{"formula": "La-Tl compound La7Tl", "sg": "Fm-3m", "xc": "HSE", "theoretical band gap [eV]": 0.0}
{"formula": "KLaSn2O6", "sg": "Imm2", "case": "on the lattice of KLaTi2O6", "xc": "RS-DDH", "theoretical band gap [eV]": 5.5}
{"formula": "InGaN2", "sg": "P3m1", "case": "-1% uniaxial strain along [0001]", "xc": "r2SCANh", "theoretical band gap [eV]": 1.4, "experimental value": "In0.5Ga0.5N (alloy, wurtzite, P63mc): band gap 1.75 eV (film, 295 K, optical absorption)"}
{"formula": "barium hafnium oxide Ba2HfO4", "sg": "I4/mmm", "xc": "HSE", "theoretical band gap [eV]": 4.9}